Computed values

## GaAl2BAs4 (Amm2)
GGA-PBEsol results
remark: without LO-TO splitting
highest phonon wavenumber at q = 0 (without LO–TO splitting): 541 1/cm

## cubic SrFeO3, -3% isotropic strain within the (110) plane
r²SCAN results
density of states within about 0.2 eV of the Fermi energy: 0.180 states/eV per atom
spin polarization around the Fermi energy: -9.83 %
maximum site-projected spin moment: 3.086 μ_B
E_strained − E_unstrained: 22.59 meV atom⁻¹
mean in-plane stress σ∥ (positive = tensile): -11.33 GPa
measured: unstrained SrFeO3 (cubic perovskite, Pm-3m): ordered moment = 2.96 μB (single crystal, for Fe, 2 K, single-crystal neutron diffraction)

## rhombohedral YCoF6 (R-3, #148)
r²SCAN results
formation energy: -3.2 eV per atom

## Si7C (Amm2), +2.25% shear strain between [100] and [001]
optB86b-vdW results
density of states within about 0.2 eV of the Fermi energy: 0.084 states/eV per atom

## trigonal Lu3GeS2 (P-3m1, #164), same cell size and shape as Sc3GeS2
r²SCAN results
density of states within about 0.2 eV of the Fermi energy: 0.285 states/eV per atom
Drude ħω_p (rms average over x, y and z): 4.262 eV
in-plane Drude plasma frequency: 4.493 eV
intraband plasma frequency ωp (E ∥ c): 3.758 eV
⟨ρλ⟩ (orientational average): 19.24 10⁻¹⁶ Ω m²
ρλ figure of merit for basal-plane transport: 17.29 10⁻¹⁶ Ω m²

## CoPd3 (I4/mmm)
HSE results
lowest zone-center optical phonon frequency (negative if imaginary): 102.6 1/cm

## trigonal AgSb2 (P-3m1, #164)
PET-MAD-S 1.6 (machine-learned potential) results
formation energy: 0.1 eV per atom

## trigonal Ba3TiSn2O9 (P-3m1, #164)
GGA-PBEsol results
cell volume per atom: 13 A^3/atom

## rhombohedral Pb4SSe2Te (R3m, #160), 1.5 GPa
HSE results
dilatation ΔV/V: -2.788 %

## trigonal Rh2Ga2Ge (P-3m1, #164)
MACE-MPA-0 (machine-learned potential) results
formation energy: -0.5 eV per atom

## Y2IrNi3 (R-3m)
optB88-vdW results
remark: doubtful: it includes the strain energy of another functional's geometry
formation energy: -0.6 eV per atom

## HfZrB4 (P6/mmm)
HSE results
calculated band gap Eg: 0.0 eV

## CuInGa4S8 (P-42m)
PET-OMAD-S (machine-learned potential) results
formation energy: -0.6 eV per atom

## monoclinic Be3ZnSeTe3 (Pm, #6)
HSE results
formation energy: -0.6 eV per atom

## orthorhombic MgZn3SeS2Te (Amm2, #38)
GGA-PBEsol results
remark: doubtful
static dielectric constant ε0: 10

## monoclinic PbZnCd2Se2Te2 (Cm, #8)
rev-vdW-DF2 results
harmonic mean of the directional hole effective masses: 0.476 m_0

## monoclinic Zn2Ge2P3As (C2, #5)
r2SCAN+SOC results
calculated band gap Eg: 1.3 eV

## tetragonal SrPtZn (P4/nmm, #129)
GGA-PBEsol results
ρ × λ parallel to the c axis: 67.28 10⁻¹⁶ Ω m²

## monoclinic Cr2Ta2C3 (C2/m, #12), +3% biaxial (010) strain at constant perpendicular cell length
r²SCAN results
density of states within about 0.2 eV of the Fermi energy: 0.481 states/eV per atom
E_strained − E_unstrained: 36.53 meV atom⁻¹
mean in-plane stress σ∥ (positive = tensile): 16.64 GPa

## orthorhombic Ga3AlPAs3 (Amm2, #38), -0.75% isotropic strain within the (001) plane
GGA-PBEsol results
E_strained − E_unstrained: 0.935 meV atom⁻¹
mean in-plane stress σ∥ (positive = tensile): -0.914 GPa

## orthorhombic Ba6NaCd2In3 (Immm, #71), +2% biaxial (010) strain at constant perpendicular cell length
HSE results
density of states within about 0.4 eV of the Fermi energy: 0.733 states/eV per atom
E_strained − E_unstrained: 4.456 meV atom⁻¹
mean in-plane stress σ∥ (positive = tensile): 0.810 GPa

## hexagonal HfNbAsP (P63mc, #186)
MS2 results
calculated band gap Eg: 0.0 eV

## tetragonal ordered Ga0.6Al0.4P (I-4m2, #119)
r²SCAN results
cell volume per atom: 20 A^3/atom

## orthorhombic BaSrMgP2 (Cmc21, #36)
PBE0 results
calculated minimum direct energy gap: 2.555 eV
Hill-averaged shear modulus GH: 28.69 GPa
Hill-averaged Young's modulus: 70.75 GPa
Poisson's ratio (Hill): 0.233
longitudinal sound velocity vl (polycrystalline): 4.764 km s⁻¹
transverse sound velocity vt of the polycrystalline aggregate: 2.810 km s⁻¹

## orthorhombic Cs4Au2BiSb (Amm2, #38)
r2SCAN+rVV10+SOC results
remark: doubtful
me*: 0.63 m_0

## PbBe3TeSSe2 (Cm)
HSEsol results
calculated minimum direct energy gap: 2.557 eV

## rhombohedral B2PSb (R3m, #160)
GGA-PBEsol results
remark: without LO-TO splitting
highest phonon wavenumber at q = 0 (without LO–TO splitting): 767 1/cm

## orthorhombic MgCdSeS (Pmm2, #25)
PET-OMat-S (machine-learned potential) results
formation energy: -0.9 eV per atom

## monoclinic CdSn2I3Br3 (Cm, #8)
CHGNet 0.3.0 (machine-learned potential) results
remark: doubtful: it includes the strain energy of another functional's geometry
energy of mixing ΔE_mix (reference states: CdSn2I6 and CdSn2Br6, both in space group C2/m): -13.89 meV atom⁻¹

## rhombohedral Ca2BiI (R-3m, #166)
RPA@r2SCAN results
formation energy: -1.3 eV per atom

## monoclinic WTi4 (C2/m, #12), same cell size and shape as WMo4
r²SCAN results
density of states within about 0.2 eV of the Fermi energy: 1.260 states/eV per atom

## tetragonal Sc8SiC5 (I-4, #82)
PET-OMat-S (machine-learned potential) results
Hill-averaged shear modulus GH: 59.58 GPa
Hill-averaged Young's modulus: 148.3 GPa
highest phonon frequency at q = 0 for the cell used in the calculation: 629.2 1/cm
energy of mixing ΔE_mix (reference states: Sc4C3 and Sc4Si3, both in space group I-43d): 87.40 meV atom⁻¹
Poisson's ratio (Hill): 0.244
longitudinal sound velocity vl (polycrystalline): 7.226 km s⁻¹